Ag2BeSe4Si in I-4, tetragonal by PBEsol -> hole mass (harmonic mean over directions) 0.338 m_e, shear modulus (Hill average) 20.10 GPa, Young's modulus (Hill average) 54.74 GPa, elastic constant C11 91.07 GPa, elastic constant C12 58.45 GPa, elastic constant C13 55.61 GPa
Ga<sub>2</sub>AlBN<sub>4</sub> in P-42m, no. 111, +1.5% biaxial strain in the (001) plane, other dimensions held by PET-OMAD-S (machine-learned potential) -> energy relative to the unstrained cell 6.690 meV/atom, mean in-plane stress, positive in tension 7.210 GPa
RhPtAl<sub>2</sub> in Cmmm, no. 65 by N12 -> density of states within about 0.2 eV of the Fermi level 0.326 states/eV per atom, mean Fermi velocity 7.139 10⁵ m/s
Ga<sub>4</sub>Al<sub>3</sub>PAs<sub>6</sub> in R3m, no. 160, +3% uniaxial strain along [0001], other dimensions held by r2SCAN -> energy relative to the unstrained cell 9.483 meV/atom, uniaxial stress, positive in tension 4.407 GPa
InGaAlN<sub>3</sub> in Cm, no. 8 by PBEsol (remark: doubtful) -> static dielectric constant 10.9
Sc2AlN3 in I4/mmm, +0.75% uniaxial strain along [001] by HSE06 -> volume 10.5 Å³/atom
cubic BN, -0.5% uniaxial strain along [111] by HSE06 -> theoretical smallest direct gap 10.47 eV; vs experimental value: BN (hexagonal (h-BN), P63/mmc): smallest direct gap = 6.4 eV (film, 300 K, photocurrent spectroscopy)
K<sub>2</sub>ZrBr<sub>5</sub>I in I4mm, no. 107 by PBEsol -> formation energy -1.67 eV/atom
Nb2O5 in C2/m, +0.8% uniaxial strain along [100] by DD-r2SCANH -> theoretical band gap 5.10 eV; vs experimental value: Nb2O5 (phase not stated): band gap = 3.4 eV (n-type)
CaZnO<sub>2</sub> in Cmcm, no. 63 by TASK (remark: doubtful) -> hole mass (harmonic mean over directions) 1.492 m_e
Ta<sub>2</sub>AlC in R3m, no. 160 by PBEsol (remark: without LO-TO splitting) -> highest zone-center phonon frequency 679 cm-1
SrPdF<sub>6</sub> in Fm-3m, no. 225 by PBEsol -> static dielectric constant 4.5
Ti<sub>4</sub>BN<sub>3</sub> in Pm-3m, no. 221 by PBEsol (remark: without LO-TO splitting) -> highest zone-center phonon frequency 672 cm-1
TaNiCuAl in F-43m, no. 216 by r2SCAN -> density of states within about 0.2 eV of the Fermi level 0.436 states/eV per atom, mean Fermi velocity 4.739 10⁵ m/s, shear modulus (Hill average) 62.07 GPa, Young's modulus (Hill average) 168.2 GPa, elastic constant C11 237.3 GPa, elastic constant C12 171.2 GPa
Ba<sub>2</sub>PdO<sub>4</sub> in Cmmm, no. 65 by LDA -> formation energy -1.94 eV/atom
PtAsS in Pmn2<sub>1</sub>, no. 31 by r2SCAN+rVV10 -> volume 18.3 Å³/atom
Cu<sub>2</sub>Zn<sub>3</sub> in P-3m1, no. 164 by PBEsol (remark: without LO-TO splitting) -> highest zone-center phonon frequency 242 cm-1
K<sub>2</sub>Li<sub>2</sub>SSe in P4mm, no. 99 by PBEsol -> volume 22.3 Å³/atom
Co<sub>4</sub>Al<sub>3</sub>Si in Im-3m, no. 229 by r2SCAN -> density of states within about 0.4 eV of the Fermi level 0.379 states/eV per atom, spin polarisation near the Fermi level 54.53 %, highest zone-centre vibration of the computed cell 416.4 cm⁻¹, largest spin moment on one atom 0.547 μB, energy of mixing from CoSi and CoAl in the Pm-3m structure -45.41 meV/atom
Zn2SnGeN4 in I-4 by PET-OMat-S+D3(BJ) (machine-learned potential) (remark: without LO-TO splitting) -> highest zone-center phonon frequency 689 cm-1
LaPt<sub>4</sub>Zn in Cmmm, no. 65 by HSE06 (remark: without LO-TO splitting) -> highest zone-center phonon frequency 238 cm-1
NaAlSnTeSe<sub>3</sub> in P1, no. 1, at 6 GPa by PBEsol -> static dielectric constant 14.9
Hf<sub>8</sub>CN in Fm-3m, no. 225, on the lattice of Ti8CN by r2SCAN (remark: without LO-TO splitting) -> highest zone-center phonon frequency 756 cm-1
Zr<sub>4</sub>RuCu in Cmmm, no. 65 by AM05 -> volume 18.6 Å³/atom